DFT results

* La$_4$Se$_3$O$_4$ [No. 38], (010) in-plane biaxial strain of -0.8%: HISS calculated lowest direct bandgap 2.312 eV; vs experiment: unstrained La4Se3O4 (Amm2): optical gap 1.9 eV (roughly, at an unstated temperature, by diffuse reflectance)
* B$_5$N$_4$P [No. 82], uniaxial strain ε = +1.6% along [001]: hybrid DFT (HSE06) calculated lowest direct bandgap 4.781 eV
* KLaIn$_2$I$_6$ [No. 146]: hybrid DFT (HSE06) calculated lowest direct bandgap 3.266 eV
* LiAgAl2S4 [I-4]: HSEsol calculated lowest direct bandgap 4.099 eV, hole effective mass m$_h$* harmonically averaged over directions 1.459 m_0, G$_{Hill}$ 23.74 GPa, Hill Young's modulus E$_H$ 62.98 GPa, C$_{11}$ 82.47 GPa, C$_{12}$ 46.47 GPa
* BaMg$_2$Sb$_2$O$_8$ [No. 148]: hybrid DFT (HSE06) calculated lowest direct bandgap 3.998 eV
* 4H-SnSe$_2$: HSE12 calculated lowest direct bandgap 1.608 eV; vs experiment: SnSe2 (CdI2 type, P-3m1): smallest direct gap 1.62 eV (single crystal, 300 K, forbidden direct transitions, optical absorption edge)
* NaAlPH [No. 186], at 7.5 GPa: DFT (r2SCAN) calculated lowest direct bandgap 3.376 eV
* Sc$_2$FeRuIn$_2$ [No. 38], uniaxial strain ε = +3.6% along [100]: hybrid DFT (HSE06) calculated lowest direct bandgap 0.821 eV, strain energy 12.59 meV per atom, uniaxial stress (tension positive) 6.280 GPa